At the DFT (PBE) level, Fe2SiO4 [Fmm2] shows a maximum site-projected spin moment of 3.407 Bohr magnetons. Experimentally, Fe2SiO4 (olivine, Pnma) has an ordered moment of 4.27 μB (for Fe, 40 K, neutron powder diffraction).
At the LAK level, monoclinic ordered Mg0.5Zn0.5CoF5 [#5] shows a maximum site-projected spin moment of 3.283 Bohr magnetons.
At the WC level, tetragonal EuIn2Si2 [#99] (uniaxially strained by +2.4% along [001]) shows a maximum site-projected spin moment of 6.762 Bohr magnetons.
At the DFT (PBEsol) level, rutile F2Ni [#136] shows a maximum site-projected spin moment of 1.584 Bohr magnetons. In experiments on it, the ordered moment is 2 μB (tetragonal, for Ni, 23 K).
At the DFT (PBE) level, La2RuScO6 [P4/mmm] (remark: doubtful) shows a maximum site-projected spin moment of 0.508 Bohr magnetons.
According to PBE+U, tetragonal BiCrO6V [#102] has a maximum site-projected spin moment of 2.890 Bohr magnetons.
At the DFT (PBEsol) level, BaSrFeBiO6 [F-43m] (remark: not the ground state) shows a maximum site-projected spin moment of 2.511 Bohr magnetons.
At the PBE+U level, Eu2LaPd4Zn4 [Immm] shows a maximum site-projected spin moment of 6.720 Bohr magnetons.
At the DFT (PBE) level, LuNi9Si4 [I4/mcm] shows a maximum site-projected spin moment of 0.000 Bohr magnetons.
According to r2SCAN meta-GGA, monoclinic Ge4Ni2O14Sr3 [#5] has a maximum site-projected spin moment of 1.810 Bohr magnetons.
According to DFT (PBEsol), monoclinic AlLi2O4V [#10] has a maximum site-projected spin moment of 1.791 Bohr magnetons.
At the r2SCAN meta-GGA level, cubic Ge4Mn3O12Sr [#204] shows a maximum site-projected spin moment of 4.560 Bohr magnetons.